1. NbMoN<sub>2</sub> (space group P3m1), V<sub>Mo</sub> (q = 0) (site 2 of 2), 32-atom cell: optB88-vdW N(E) within ~0.4 eV of E<sub>F</sub> 0.358 states/eV per atom
2. In<sub>4</sub>AlSb<sub>5</sub> (space group Cm), Pb<sub>In</sub> (site 1 of 4), 1 in 12: DFT (r2SCAN) a-axis length 15.25 Å, b-axis length 4.609 Å, c-axis length 11.27 Å, mean dopant-site bond length (CN = 4) 2.965 Å, atomic volume change ΔΩ/Ω<sub>0</sub> 1.762 %
3. In<sub>2</sub>Ga<sub>3</sub>As<sub>5</sub> (space group R3m), (11-20) facet, 8.3 Å film: DFT (PBEsol) average nearest-neighbor distance 2.475 Å, film thickness t from the outermost nuclear positions 7.088 Å, smallest interatomic separation 2.426 Å
4. Li<sub>4</sub>PbSe<sub>2</sub>I<sub>2</sub> (space group P4/mmm), Te<sub>I</sub> (8-fold site), 1 in 8: DFT (PBE) largest on-site spin moment 0.067 μB
5. SnCSi<sub>6</sub> (space group P-42m), In<sub>Si</sub> (next to 4 Si), 4.17% In: DFT (r2SCAN) theoretical E<sub>gap</sub> (HOMO-LUMO) 0.000 eV
6. B1 silver(I) chloride: PET-MAD-S 1.6 (machine-learned potential) volume per atom 21.5 Å³/atom [measured: volume 21.33 Å³/atom (diffraction)]
7. zircon-type lanthanum orthovanadate, (110) facet, 7.9 Å film: DFT (LDA) theoretical lowest direct band-gap energy E<sub>dir</sub> 2.774 eV
8. magnesium orthostannate (space group Pbam): HSE06@PBE theoretical lowest direct band-gap energy E<sub>dir</sub> 4.659 eV